rock-salt HfN in Fm-3m
functional: DFT-PBEsol
average volume per atom: 11.4 Å^3/atom
experimental value: volume 11.53 Å³/atom (diffraction)

GaAlP2 in P-4m2
functional: PET-OMat-S (machine-learned potential)
average volume per atom: 20.9 Å^3/atom

orthorhombic Pb₂BiTaO₆ in Amm2
functional: MACE-MPA-0 (machine-learned potential)
average volume per atom: 17.6 Å^3/atom

α-tin monoxide
functional: optB88-vdW
average volume per atom: 19.6 Å^3/atom
experimental value: volume 17.46 Å³/atom (diffraction)

tetragonal Mg₅SSe₄ in I-4m2
functional: DFT-PBEsol
average volume per atom: 25.4 Å^3/atom

rhombohedral InGa₆As₂Sb₅ in R3m
functional: SevenNet-l3i5 (machine-learned potential)
average volume per atom: 28.7 Å^3/atom

monoclinic OsCoSb₄ in P2/m, under biaxial strain of +2% in the (001) plane
functional: DFT (LDA)
average volume per atom: 20.8 Å^3/atom

GaSc2N3 in I4/mmm
functional: DFT (r2SCAN)
average volume per atom: 10.9 Å^3/atom